DFT results

YFeCu (Imma, #74), (001) biaxial strain, ε = -2%
functional: PBE
lattice constant a: 4.969 Å
lattice constant b: 5.063 Å
lattice constant c: 7.708 Å
density: 7.134 g/cm³
mean distance to the nearest neighbour: 2.653 Å
shortest distance from Y to its first shell of neighbours: 2.944 Å

cuprite Cu2O, (110) biaxial strain, ε = +2.4%
functional: PBEsol+D3(BJ)
lowest optical phonon at the zone centre (negative if imaginary): 51.36 cm⁻¹

ZrN (P6_3/mmc, #194), under uniaxial strain of +1% in the [0001] direction
functional: r2SCAN
mean transverse strain: -0.178 %

AlCu2InO4 (P-3m1), -1.6% biaxial strain in the (0001) plane
functional: MACE-MPA-0+D3(BJ) (machine-learned potential)
energy relative to the unstrained cell: 4.332 meV/atom
mean in-plane stress, positive in tension: -3.755 GPa

MgSiN2 (P-6m2, #187)
functional: r2SCAN
calculated smallest direct gap: 1.190 eV
measured: MgSiN2 (Pna21): smallest direct gap 6.35 eV (film, optical transmittance)

CuS (P4_2/mmc, #131), (001) biaxial strain, ε = +1%
functional: PET-MAD-S 1.6 (machine-learned potential)
volume: 17.9 Å³/atom
measured: unstrained CuS (P63/mmc): volume 16.82 Å³/atom (55 K, diffraction)

ScGa2AlO6 (R3, #146), under uniaxial strain of -2.4% in the [0001] direction
functional: PBEsol
mean transverse strain: 0.544 %

GaAlNP (Pmm2, #25), (001) biaxial strain, ε = +1%
functional: r²SCAN+D3(BJ)
volume: 15.1 Å³/atom